We ran optB88-vdW on the calcium lanthanum selenide CaLa3Se4 [Cmmm] and found that its ΘD (elastic) is 261.1 K.
We ran HSE06 on intermetallic Mg4Au3Sn [R-3m] and found that its density of states within about 0.2 eV of the Fermi energy is 0.241 states/eV per atom.
We ran rVV10 on C20H18 [C2] and found that its atomic volume is 8.7 Å³ per atom. Experimentally, it has a volume of 9.16 Å³/atom (130 K, diffraction).
When the magnesium cadmium sulfide MgCd2S3 [P3m1] is calculated with HSE06@PBE, the calculated min. direct gap is 2.547 eV.
When the ruthenium cobalt lead oxide RuCoPbO6 [P312] is calculated with r²SCAN, the cell length a is 5.046 Å, the lattice parameter c is 4.895 Å, the D_calc is 7.127 g cm⁻³, the avg. NN distance rNN is 1.927 Å, the shortest Ru–neighbor distance in the first coordination shell is 1.910 Å and the first-shell Ru bond distance (max.) is 1.910 Å.
We ran PBEsol on W2HfVN4 [R3m] and found that its density of states within about 0.2 eV of the Fermi energy is 0.438 states/eV per atom, its spin polarization P close to the Fermi level is 14.72 % and its maximum atom-resolved spin moment is 0.674 μB.
When NaHS [Pmc21] is calculated with GW (G0W0 from r2SCAN), the calculated bandgap energy is 5.82 eV.
We ran MACE-MPA-0 (machine-learned potential) on the magnesium vanadium bromide MgVBr6 [R-3] (+3% equibiaxial strain in (0001)) and found that its atomic volume is 28.6 Å³ per atom.
We ran r2SCAN+D3(BJ) on CSe2 [P42/mnm] (remark: doubtful) and found that its cell length a is 5.778 Å and its lattice parameter c is 5.561 Å.
We ran SevenNet-l3i5 (machine-learned potential) on Ta2Nb2CN3 [Cm] ([100] axis strained uniaxially by -3%) and found that its atomic volume is 10.8 Å³ per atom.
When MgGaScSe2STe [P1] (in the unit cell of MgGaAlSe2STe) is calculated with HSE06, the calculated min. direct gap is 2.758 eV and the hole effective mass mh* harmonically averaged over directions is 1.260 m₀.
We ran PBEsol+DMFT on the titanium tin nitride Ti3SnN [Cmcm] and found that its highest long-lived on-site d-electron moment in the paramagnetic (PM) phase is 0.179 μB, its largest instantaneous d-shell moment m_inst is 1.604 μB and its m*/m_band is 1.232.
When intermetallic SrPt4Bi6 [C2/c] is calculated with r²SCAN, the D_calc is 11.70 g cm⁻³, the avg. NN distance rNN is 2.772 Å, the cell length a is 9.598 Å, the cell length b is 9.304 Å, the lattice parameter c is 13.49 Å and the lattice angle β of the conventional cell is 91.49 deg.
We ran HSE06 on SiGe3N4O2 [P1] (+4.5% equibiaxial strain in (001)) and found that its calculated min. direct gap is 4.296 eV and its average in-plane stress (tensile positive) is 10.94 GPa.
We ran mBEEF on intermetallic Cr3Co [Pm-3n] ([001] axis strained uniaxially by +1.6%) and found that its density of states within about 0.2 eV of the Fermi energy is 0.902 states/eV per atom, its spin polarization P close to the Fermi level is 0.98 % and its maximum atom-resolved spin moment is 1.345 μB.
When Mn2SSe [I41/amd] is calculated with r²SCAN (remark: not the ground state), the ΔEf is -0.95 eV per atom.